{"formula": "TiSiO4", "sg": "Cmmm, #65", "xc": "MACE-MPA-0+D3(BJ) (machine-learned potential)", "lowest optical-branch frequency at the BZ center (negative for an imaginary mode) [cm-1]": 179.7}
{"formula": "InAlS3", "sg": "R32, #155", "xc": "PBE+D2", "electron band mass [m0]": 0.14}
{"formula": "TaW2N3(11-20) surface", "sg": "P-6m2, #187", "case": "4.4 Å film", "xc": "GGA-PBE", "surface energy γ [J/m²]": 2.20}
{"formula": "VNbCN(11-20) surface", "sg": "P3m1, #156", "case": "8.7 Å film", "xc": "GGA-PBE", "E_vac − EF [eV]": 3.54}
{"formula": "4H-SiC", "sg": "P63mc, #186", "case": "B at the C position (site 2 of 2), 1 in 16", "xc": "GGA-PBEsol", "substitution energy E_sub [eV]": 2.07}
{"formula": "ZrTiGe2", "sg": "Amm2", "xc": "GGA-PBEsol", "DOS within ~0.2 eV of EF [states/eV per atom]": 0.466, "⟨vF⟩ [10⁵ m/s]": 3.671}
{"formula": "HfMoN2(11-20) surface", "sg": "P-6m2, #187", "case": "5.9 Å film", "xc": "GGA-PBEsol", "E_vac − EF [eV]": 4.00}
{"formula": "RbNaH2O2", "sg": "Pm, #6", "case": "F at the O position (5-fold site), under +1% of biaxial strain in the (001) plane (on the ordered crystal's own axes), 12.5% F", "xc": "GGA-PBE", "mean shortest interatomic distance from the doping site [Å]": 0.977, "lattice volume change on a per-atom basis [%]": 8.596}
{"formula": "RhAl3(111) surface", "sg": "Pm-3m, #221", "case": "6.7 Å film", "xc": "GGA-PBE", "remark": "doubtful: it includes the strain energy of another functional's geometry", "surface energy γ [J/m²]": 0.73}
{"formula": "La2Ni2Ga3Al", "sg": "Cmmm, #65", "xc": "GGA-PBE", "lattice constant a [Å]": 4.239, "lattice parameter b [Å]": 17.78, "c-axis lattice parameter [Å]": 4.268, "theoretical density [g/cm3]": 6.518, "mean nearest-neighbour distance [Å]": 2.646, "shortest interatomic distance [Å]": 2.433}
{"formula": "VNi2", "case": "film with its surfaces parallel to the (010) planes, about 7 Å thick", "xc": "GGA-PBE", "E_vac − EF [eV]": 4.49}
{"formula": "Na2HgO2", "sg": "I4/mmm", "xc": "GGA-PBE", "theoretical largest energy gap near the Fermi level [eV]": 1.795, "theoretical HOMO-LUMO energy gap ΔEHL [eV]": 1.795}
{"formula": "epsilon-In2S3", "observed": "In2S3 (beta, tetragonal, I41/amd): band gap = 2.0 eV (single crystal, optical absorption)", "xc": "GGA-PBEsol", "theoretical energy band gap [eV]": 0.19}
{"formula": "CoTi", "case": "film with its surfaces parallel to the (110) planes, about 12 Å thick, with Ga for the outermost Ti", "xc": "GGA-PBEsol", "total magnetic moment per atom [μB/atom]": 0.04}
{"formula": "K5Ca2Bi3(100) surface", "sg": "I4/mmm, #139", "case": "8.5 Å film", "xc": "PET-OMAD-S (machine-learned potential)", "surface energy γ [J/m²]": 0.32}
{"formula": "α-quartz GeO2(0001) surface", "case": "7.7 Å film", "xc": "GGA-PBE", "mean nearest-neighbour distance [Å]": 1.784, "slab thickness d between the centres of the outermost atoms [Å]": 5.628, "shortest interatomic distance [Å]": 1.757}
{"formula": "SiGe5C6(10-10) surface", "sg": "P31m, #157", "case": "14.3 Å film", "xc": "GGA-PBEsol", "mean nearest-neighbour distance [Å]": 1.743, "slab thickness d between the centres of the outermost atoms [Å]": 13.12, "shortest interatomic distance [Å]": 1.347}
{"formula": "CrSi2(110) surface", "sg": "I4/mmm, #139", "case": "6.5 Å film", "xc": "GGA-PBEsol", "remark": "doubtful", "DOS within ~0.2 eV of EF [states/eV per atom]": 0.908}
{"formula": "K3Na", "sg": "Fm-3m, #225", "xc": "GGA-PBE", "bulk elastic modulus [GPa]": 7}
{"formula": "wurtzite GeC", "xc": "GGA-PBEsol", "lattice constant a [Å]": 3.217, "c-axis lattice parameter [Å]": 5.295, "theoretical density [g/cm3]": 5.921, "mean nearest-neighbour distance [Å]": 1.973, "Ge–neighbour distance averaged over the 4 closest atoms [Å]": 1.975}
{"formula": "MnP-type PtGe", "sg": "Pnma", "xc": "GGA-PBEsol", "DOS within ~0.2 eV of EF [states/eV per atom]": 0.250}
{"formula": "Cd3Zn2S5(010) surface", "sg": "Cm, #8", "case": "8.1 Å film", "xc": "GGA-PBEsol", "remark": "doubtful: it includes the strain energy of another functional's geometry", "surface energy γ [J/m²]": 0.51}
{"formula": "Hf2Zr2CN3", "sg": "P-6m2, #187", "case": "neutral N vacancy (next to 6 Hf), 32-atom cell, from the pure elements", "xc": "RPBE", "remark": "doubtful: it includes the strain energy of another functional's geometry", "formation energy E_f [eV]": 3.71}
{"formula": "InN(11-20) surface", "case": "3.6 Å film", "xc": "GGA-PBEsol", "remark": "doubtful: it includes the strain energy of another functional's geometry", "surface energy γ [J/m²]": 1.16}
{"formula": "brucite MgH2O2", "sg": "P-3m1, #164", "case": "nanosheet, 2 layers", "xc": "rev-vdW-DF2", "electron affinity (EA) [eV]": 1.53}
{"formula": "Li2AgPb(110) surface", "sg": "F-43m, #216", "case": "4.7 Å film", "xc": "LDA", "E_vac − EF [eV]": 4.01}
{"formula": "hcp Re(11-20) surface", "sg": "P63/mmc, #194", "case": "6.9 Å film", "xc": "GGA-PBEsol", "surface energy γ [J/m²]": 3.61}
{"formula": "LiAg", "sg": "P63/mmc, #194", "xc": "PW91", "DOS within ~0.2 eV of EF [states/eV per atom]": 0.308, "⟨vF⟩ [10⁵ m/s]": 10.45}
{"formula": "LaRu2P2(101) surface", "sg": "I4/mmm, #139", "case": "3.8 Å film", "xc": "GGA-PBEsol", "DOS within ~0.2 eV of EF [states/eV per atom]": 1.034}
{"formula": "NbMoSe4", "sg": "P-3m1, #164", "case": "Ta at the Nb position, 16.7% Ta", "xc": "PBE+D3(BJ)", "remark": "doubtful", "DOS within ~0.4 eV of EF [states/eV per atom]": 0.380}
{"formula": "Al3PAs2(11-20) surface", "sg": "P3m1, #156", "case": "7.9 Å film", "xc": "r²SCAN", "remark": "doubtful: it includes the strain energy of another functional's geometry", "surface energy γ [J/m²]": 0.89}
{"formula": "alumotantite (AlTaO4)", "case": "(010)-oriented surface, 16.9 Å film", "xc": "PBE0@PBE", "theoretical energy band gap [eV]": 5.95}